DFT results

Within optB86b-vdW, Bi$_3$S$_4$ (space group R$\bar{3}$m, no. 166) is found to have a V/N of 26.2 Å³ per atom. BaLaO (space group P4/nmm, no. 129) was studied in DFT (PBEsol), where its V/N equals 36.6 Å³ per atom. ScAu$_2$ (space group Imma, no. 74) was studied in r2SCAN meta-GGA, where its V/N equals 19.7 Å³ per atom. Within r²SCAN+rVV10, ScPdGe (space group P$\bar{6}$2m, no. 189) is found to have a V/N of 16.9 Å³ per atom. Nb$_6$Co$_7$ mu phase was studied in r²SCAN+rVV10, where its V/N equals 13.7 Å³ per atom. Within r²SCAN+rVV10, LaVO$_4$ (space group I4$_1$/a, no. 88) is found to have a V/N of 13.3 Å³ per atom. As measured, LaVO4 (P21/c) has a volume of 13.91 Å³/atom (diffraction). Within HSE06 hybrid DFT, Y$_2$CuGe$_4$O$_{12}$ (space group P$\bar{1}$, no. 2) is found to have a V/N of 13.3 Å³ per atom. Within r²SCAN+rVV10, Li$_2$Tl$_2$GeTe$_4$ (space group C222, no. 21) is found to have a V/N of 31.7 Å³ per atom. Bi$_2$FeO$_6$ (space group P$\bar{1}$, no. 2) was studied in r2SCAN meta-GGA, where its V/N equals 15.1 Å³ per atom. Within r2SCAN meta-GGA, Sr$_2$P$_2$Se$_6$ (space group P2$_1$/c, no. 14) is found to have a V/N of 27.4 Å³ per atom. In the lab, it shows a volume of 26.68 Å³/atom (diffraction). BeSnP2 (space group I-42d) was studied in HSE06+D3, where its V/N equals 18.9 Å³ per atom. Within r²SCAN+U, Ce$_3$VO$_6$ (space group P2$_1$/c, no. 14) is found to have a V/N of 14.1 Å³ per atom. YRuGa2 (space group Pnma) was studied in DFT (PBEsol), where its V/N equals 18.1 Å³ per atom. Within r2SCAN meta-GGA, SmNbB$_4$ (space group P6/mmm, no. 191) is found to have a V/N of 10.8 Å³ per atom. Within r²SCAN+rVV10, SrLa3Te4 (space group Cmmm) is found to have a V/N of 34.4 Å³ per atom. La4GeSe3 (space group I4/mmm) was studied in r2SCAN meta-GGA, where its V/N equals 29.2 Å³ per atom.